crystal	space group	case	method	theoretical smallest direct gap [eV]	experiment
YScOSe2	P4/nmm	-	DFT-HSE06	0.638	-
triclinic BiSb3P4O4	P1, No. 1	-	r2SCAN+D3(BJ)	1.213	-
tetragonal Rb2ZnGeS4	I-42m, No. 121	-	DFT-HSE06	3.963	-
Zn3Sc2O6	R3m	-	DFT-HSE06	3.757	-
cotunnite (PbCl2)	Pnma, No. 62	-	DD-RSH-CAM	5.589	band gap 4.86 eV (probably a direct gap, at an unstated temperature, from optical spectra, on microcrystals embedded in NaCl)
monoclinic Rb2KTlI4	P2/m, No. 10	+1.2% uniaxial strain along [100]	DFT-PBEsol	3.364	-
tetragonal Rb2SeCl4IBr	I4mm, No. 107	-1.2% biaxial strain in the (110) plane	DFT-HSE06	2.779	-
orthorhombic TiSi3C4	Amm2, No. 38	-	M08-SO	5.099	-